crystal & symmetry & system & experiment & theory & bulk modulus [GPa] \\
\hline
tetragonal Au2 Ba1 F8 & I422 & - & - & r²SCAN & 27 \\
monoclinic Co1 Ge1 Na1 O4 & P2/m & - & - & r²SCAN & 103 \\
tetragonal Be2 Pd2 Rh1 & I4/mmm & - & - & r²SCAN & 194 \\
HfVSi & P4/nmm & - & - & r²SCAN & 172 \\
cubic Cl7 Cu4 V1 & F-43m & - & - & r²SCAN+U & 45 \\
monoclinic Mn1 P4 V1 & Cm & - & - & r²SCAN & 139 \\
C40 tantalum disilicide & - & - & bulk modulus 192.5 GPa (295 K, resonant ultrasound spectroscopy) & PBE & 185 \\
monoclinic Cd3 Po1 Te3 Tl2 & P2$_1$/m & - & - & r²SCAN+rVV10 & 25 \\
orthorhombic Ca1 Ga2 & Imma & - & - & r²SCAN & 56 \\
tetragonal Gd1 H1 P1 Ru1 & P4/nmm & - & - & r²SCAN & 115 \\
orthorhombic B1 K1 O1 S1 & Ima2 & - & - & r²SCAN+rVV10 & 19 \\
orthorhombic lutetium oxybromide & Pmmn & - & - & r²SCAN+rVV10 & 35 \\
trigonal K1 O8 Ta1 V2 & P-3m1 & nonmagnetic calculation & - & r²SCAN & 40 \\
Tl4(SeO3)(SeO4) & Cm & - & - & r²SCAN+rVV10 & 29 \\
tetragonal Cu1 K1 O1 & I4/mmm & - & - & r²SCAN+rVV10 & 38 \\
K4Li3As7Te7O42 & P312 & - & - & r²SCAN+rVV10 & 77 \\
tetragonal Li1 Rb1 S1 & P4/nmm & - & - & r²SCAN+rVV10 & 29 \\
tetragonal Be2 La1 N2 & I4/mcm & - & - & r²SCAN & 136 \\
hexagonal Ag1 Lu1 Sn1 & P6$_3$mc & - & - & r²SCAN & 81 \\
orthorhombic Co4 Cr16 O39 & Pmm2 & - & - & r²SCAN+U & 232 \\
SrCuSF & P4/nmm & - & - & r²SCAN & 74 \\
FeGa$_2$O$_4$ spinel & - & - & - & r²SCAN+rVV10 & 198 \\
cubic Ce2 Eu1 O4 & Fd-3m & - & - & r²SCAN & 98 \\
tetragonal Ir1 Os1 Si2 Th1 & P4/nmm & - & - & r²SCAN & 205 \\